Simulation summary

## cubic V2Ni21B6 (space group Fm-3m)
PBE results
net moment: 0.00 μB/atom

## PbSrTi2O6 (space group Fm-3m)
LDA results
bulk modulus: 203 GPa

## monoclinic GeSiN2O (space group Cm), +1% strain applied along the [100] axis
PET-MAD-S 1.6 (machine-learned potential) results
volume: 12.8 Å³/atom

## LiHg5O3F5 (space group R3m)
PBEsol results
volume: 15.9 Å³/atom

## orthorhombic Ta2NbGe6 (space group C222)
optB88-vdW results
remark: doubtful: it includes the strain energy of another functional's geometry
energy of formation: -0.12 eV/atom

## monoclinic KInP2O7 (space group C2)
MACE-MPA-0 (machine-learned potential) results
remark: without LO-TO splitting
top optical phonon: 1046 cm-1

## trigonal VSnTe4 (space group P3m1)
MACE-MPA-0 (machine-learned potential) results
remark: doubtful: it includes the strain energy of another functional's geometry
energy of formation: -0.15 eV/atom

## orthorhombic Te2V2O9 (space group Fdd2), -1.5% (001) biaxial strain
r2SCAN results
remark: doubtful
hole mass (harmonic mean over directions): 2.698 m_e

## monoclinic HfGeSi4N8 (space group Pm), (001) biaxial strain, ε_∥ = +2.4%, ε_⊥ = 0
GFN1-xTB (tight binding) results
computed band gap: 1.99 eV

## tetragonal GeCS4 (space group I-4)
MACE-MPA-0 (machine-learned potential) results
shear modulus (Hill average): 15.59 GPa
Young's modulus (Hill average): 40.11 GPa
elastic constant C11: 54.09 GPa
elastic constant C12: 10.35 GPa
elastic constant C13: 26.75 GPa
elastic constant C33: 47.08 GPa

## HfZrN (space group Pm)
r2SCAN results
volume: 15.7 Å³/atom

## orthorhombic Ag3Zn3Pb2 (space group Pmm2), lattice fixed to that of Ag3Zn3Sn2
PBE results
density of states within about 0.2 eV of the Fermi level: 0.321 states/eV per atom

## fluorite-type PtGa2 (space group Fm-3m)
MS2 results
volume: 17.2 Å³/atom
measured: volume = 17.21 Å³/atom (diffraction)

## tetragonal In4NPAs2 (space group I-4)
GFN1-xTB (tight binding) results
lowest optical phonon at the zone centre (negative if imaginary): 26.10 cm⁻¹

## rhombohedral PbSiAs2 (space group R3m)
PBE results
remark: doubtful: it includes the strain energy of another functional's geometry
energy of formation: 0.09 eV/atom

## InS, 2D sheet, in-plane ε_xx = ε_yy = +1.6%
HSE06 results
computed band gap: 2.63 eV

## hexagonal Pt6GeSi2 (space group P-6), +3% (0001) biaxial strain
PET-OMat-S (machine-learned potential) results
volume: 15.4 Å³/atom

## Pb2ZrHfO6 (space group Pmm2)
PBEsol results
volume: 14.3 Å³/atom

## hexagonal LiNbO2 (space group P6_3/mmc), (11-20) biaxial strain, ε_∥ = +2%, ε_⊥ = 0
PBEsol results
mean distance to the nearest neighbour: 2.133 Å
shortest distance from O to its first shell of neighbours: 2.133 Å
longest distance from O to its first shell of neighbours: 2.179 Å

## zinc-blende HfC (space group F-43m)
r2SCAN results
volume: 15.8 Å³/atom

## orthorhombic BaSrHfTiO6 (space group Pmmm)
PBEsol results
mean electron mass: 0.61 m_e

## rhombohedral CuTiO2 (space group R-3m)
LDA results
density of states within about 0.2 eV of the Fermi level: 0.519 states/eV per atom
mean Fermi velocity: 3.285 10⁵ m/s

## cubic BaSrRu2O6 (space group Fm-3m), (111) biaxial strain, ε_∥ = -1.5%, ε_⊥ = 0
PBEsol results
mean distance to the nearest neighbour: 2.114 Å
shortest distance from O to its first shell of neighbours: 1.955 Å
longest distance from O to its first shell of neighbours: 1.955 Å

## β-Ge3N4 (space group P6_3/m)
HSE06@PBE results
computed band gap: 3.63 eV